ordered Hf0.5Zr0.5Fe2 (P-3m1, No. 164) by MACE-MPA-0 (machine-learned potential) (remark: without LO-TO splitting) → maximum zone-center phonon frequency (no LO-TO splitting) 265 cm-1
Y2Ag6Al (C2/m, No. 12) by r²SCAN → mean atomic volume 20.2 Å³ per atom
Ag8Sn (I4/mmm, No. 139) by r²SCAN → calculated density 10.10 g/cm^3, average nearest-neighbor distance ⟨dNN⟩ 2.893 Å, cell parameter a 8.806 Å, unit-cell edge length c 4.165 Å, average Sn-site bond length (12 nearest neighbors) 2.965 Å
C10H8Cl2CuI2N2 (P-1, No. 2), +0.5% uniaxial strain parallel to [100] by HSE06+D3(BJ) → highest spin moment of any atom 0.672 μB
HfZrOsCo (F-43m, No. 216) by r²SCAN → elastic constant C12 124.2 GPa, elastic constant C44 85.57 GPa, highest spin moment of any atom 1.507 μB, VRH Poisson's ratio 0.296, longitudinal sound speed in the polycrystalline material 4.828 km s⁻¹, polycrystalline shear wave velocity 2.600 km s⁻¹
Ga2S2Te (I4_1md, No. 109) by HSE06 (remark: doubtful: the cell may not be fully relaxed) → mean atomic volume 26.1 Å³ per atom
Cs2ZnSi (Cmcm, No. 63), -3% equibiaxial strain in (001) by LDA (remark: doubtful: the result may have an error that comes from the set-up or the analysis) → effective mass of electrons 0.33 m_0
MgVBr6 (R-3), +1.5% biaxial strain in the (0001) plane by r²SCAN → mean atomic volume 27.0 Å³ per atom
Fe7Al2 (P-3m1, No. 164), under 10 GPa by PBEsol → cell parameter a 3.935 Å, unit-cell edge length c 7.206 Å, calculated density 7.646 g/cm^3, average nearest-neighbor distance ⟨dNN⟩ 2.358 Å, longest center-to-vertex distance in the Fe coordination polyhedron 2.789 Å, relative volume change -5.296 %
Ti2MoNi (Fm-3m) by OFR2 → density of states N(E) averaged over approximately EF ± 0.2 eV 0.508 states/eV per atom, average Fermi velocity 3.408 10⁵ m/s
ordered Mg0.375Hg0.125Zn0.5Se (P3m1, No. 156) by r²SCAN → mean atomic volume 24.9 Å³ per atom
Ac2S2Te (P-3m1, No. 164) by CAM-B3LYP → theoretical band-gap energy 5.81 eV
ZnN2O6 (Pa-3, No. 205), -1.6% uniaxial strain parallel to [110] by PBEsol → mean atomic volume 11.6 Å³ per atom
La3CuSnSe7 (P63) by PBEsol → effective mass of electrons 0.64 m_0
Lu2ScInN (P4/mmm, No. 123) by PET-OMat-S (machine-learned potential) → formation energy from the elements -1.07 eV per atom
CoNi2Se4 (C2/m, No. 12), +1% biaxial strain in (010), no Poisson relaxation by r²SCAN → average nearest-neighbor distance ⟨dNN⟩ 2.397 Å, shortest Co–neighbor distance in the first coordination shell 2.429 Å, longest center-to-vertex distance in the Co coordination polyhedron 2.791 Å
ordered Mg0.25Hg0.75S (R3m, No. 160) by r²SCAN+rVV10 → reciprocal of the direction-averaged inverse hole effective mass 0.139 m_0
Ru2P2SeS (P-1), P-1 order with 36% unlike pairs by HSE06 → formation energy from the elements -0.70 eV per atom
As2S2Se (R-3m, No. 166), -0.75% equibiaxial strain in (0001) by HSE06+D3 → strain perpendicular to the (0001) plane 0.620 %
ordered In0.6Ga0.4As0.2Sb0.8 (R3m, No. 160), +1% equibiaxial strain in (0001) by PBEsol → mean atomic volume 31.3 Å³ per atom
C4H8N2OS (P21/c) by r²SCAN → theoretical smallest valence-to-conduction band gap at the same k-point 3.235 eV
NbRu4Ge3 (I4/mmm, No. 139) by PET-OMat-S (machine-learned potential) → GH 56.04 GPa, polycrystalline Young's modulus (Hill) 154.3 GPa, elastic constant C11 276.3 GPa, elastic constant C12 163.3 GPa, elastic constant C13 177.6 GPa, elastic constant C33 291.0 GPa
Hf3Se2Te4 (P-3m1) by rVV10 (remark: without LO-TO splitting) → maximum zone-center phonon frequency (no LO-TO splitting) 196 cm-1
C10H8N2S2 (P2_1/c, No. 14), under 0.5 GPa by LDA → theoretical band-gap energy 2.77 eV
RhAgCuAl5 (P3m1, No. 156) by r²SCAN → formation energy from the elements -0.33 eV per atom
Pd2AuAgSn4 (P-3m1, No. 164), +0.5% uniaxial strain parallel to [0001] by PBEsol → mean atomic volume 21.0 Å³ per atom
Ag9Li (P4/m, No. 83) by r²SCAN → density of states N(E) averaged over approximately EF ± 0.2 eV 0.268 states/eV per atom
C8H18N2O4 (C2/m, No. 12), under 1.5 GPa by HSE06+D3(BJ) → lowest optical-branch frequency at the BZ center (negative for an imaginary mode) -120.7 cm-1
Y3Co2In3 (P-62m, No. 189) by SevenNet-l3i5 (machine-learned potential) → GH 20.34 GPa, polycrystalline Young's modulus (Hill) 55.59 GPa, elastic constant C11 103.0 GPa, elastic constant C12 63.64 GPa, elastic constant C13 58.85 GPa, elastic constant C33 72.50 GPa
WCrNi (Imma, No. 74), -1% equibiaxial strain in (010) by r²SCAN → density of states N(E) averaged over approximately EF ± 0.2 eV 1.081 states/eV per atom, average in-plane normal stress (+ tensile, − compressive) -4.314 GPa
Ba2ReNiO6 (Fm-3m) by HSE06 → net spin moment 0.30 Bohr magnetons per atom; vs measured: saturation moment per atom = 0.1 μB
V2MoS2Se4 (P3m1, No. 156) by vdW-DF-cx → density of states N(E) averaged over approximately EF ± 0.2 eV 0.236 states/eV per atom, spin polarization near EF -27.50 %, highest spin moment of any atom 1.000 μB